Calculated properties

Formula, Symmetry, System, Functional, Remark, Highest Γ-point phonon frequency [cm^-1], experimental value
TiSe2, #60, -, r²SCAN, without LO-TO splitting, 322, -
Al2PdAgTa2, #12, at the lattice parameters of Ta2CuPdAl2, EAM (force field), doubtful: it relaxed to a cell whose proportions differ from the given one's by over 8%; without LO-TO splitting, 455, -
CdHgSe2, #156, at the lattice parameters of HgZnSe2, r²SCAN, without LO-TO splitting, 223, -
Ge2ZnS2Te, #156, at the lattice parameters of Ge2SnS2Te, r²SCAN, without LO-TO splitting, 290, -
MnTi4, #87, at the lattice parameters of Ti4Mo, r²SCAN, without LO-TO splitting, 270, -
ZnPdZr4, #123, -, PET-OMat-S (machine-learned potential), without LO-TO splitting, 203, -
LuFrO2, #194, -, r²SCAN, without LO-TO splitting, 472, -
In2Ir2Sr, #139, -, HSE, without LO-TO splitting, 210, -
RuB2, Pmmn, -1% biaxial strain in the (100) plane, MACE-MPA-0 (machine-learned potential), without LO-TO splitting, 709, -
ZnLaSi, #187, ε_biax = +1% in the (0001) plane, HSE, without LO-TO splitting, 307, -
Ca2SeS2, #12, -, PET-MAD-S 1.6 (machine-learned potential), without LO-TO splitting, 259, -
Pd2La2O3N, #69, at the lattice parameters of La2Ni2O3N, r²SCAN, without LO-TO splitting, 887, -
Zn4CdSeTe4, #160, ε_biax = +2.4% in the (10-10) plane, r²SCAN, without LO-TO splitting, 210, -
W3NbTi2N6, #146, -, GGA-PBEsol, without LO-TO splitting, 625, -
Nb3IrNi2, P4/mmm, -, r²SCAN, without LO-TO splitting, 231, -
ZnMg3S2Se2, #160, -, GGA-PBEsol, without LO-TO splitting, 381, -
Ni2LaCaSi4, #38, at a pressure of 2 GPa, r²SCAN, without LO-TO splitting, 401, -
GaVF6, #148, "+2.25% (0001) biaxial strain, out-of-plane dimension fixed", GGA-PBEsol, without LO-TO splitting, 629, -
InZnAu4La, #119, -, HSE, without LO-TO splitting, 200, -
C15 Co2Nb, #227, ε_biax = +1% in the (001) plane, GGA-PBEsol, without LO-TO splitting, 359, -
Si3CSn2, #44, ε_biax = +1.5% in the (100) plane, GGA-PBEsol, without LO-TO splitting, 497, -
CdS, #160, "+2.25% (0001) biaxial strain, out-of-plane dimension fixed", HSE, without LO-TO splitting, 281, "CdS (F-43m): highest zone-centre phonon = 246 cm⁻¹ (film, 4.1 nm, 100 K, in situ resonant Raman)"
SnAg4Cu, #12, -, GGA-PBEsol, without LO-TO splitting, 181, -
GaCu4Sc, #216, -, HSE, without LO-TO splitting, 327, -
SiGeN2O, #1, ε_biax = +0.75% in the (001) plane, GGA-PBEsol, without LO-TO splitting, 931, -
SnMgLi2Te4, #10, -, PET-OMat-S (machine-learned potential), without LO-TO splitting, 231, -
Al5As3Sb2, #44, ε_biax = +2% in the (001) plane, GGA-PBEsol, without LO-TO splitting, 342, -
NbSe2Br2, #2, -, SevenNet-l3i5+D3(BJ) (machine-learned potential), without LO-TO splitting, 338, -
Sn2HgBeAs4, #82, -, r²SCAN, without LO-TO splitting, 471, -
MgPbZnSnTe4, P2/m, -, PET-MAD-S 1.6 (machine-learned potential), without LO-TO splitting, 189, -
HgCd4Se5, #160, at a pressure of 8 GPa, r²SCAN, without LO-TO splitting, 228, -
Pt2Ta, #71, at a pressure of 12 GPa, GGA-PBEsol, without LO-TO splitting, 187, -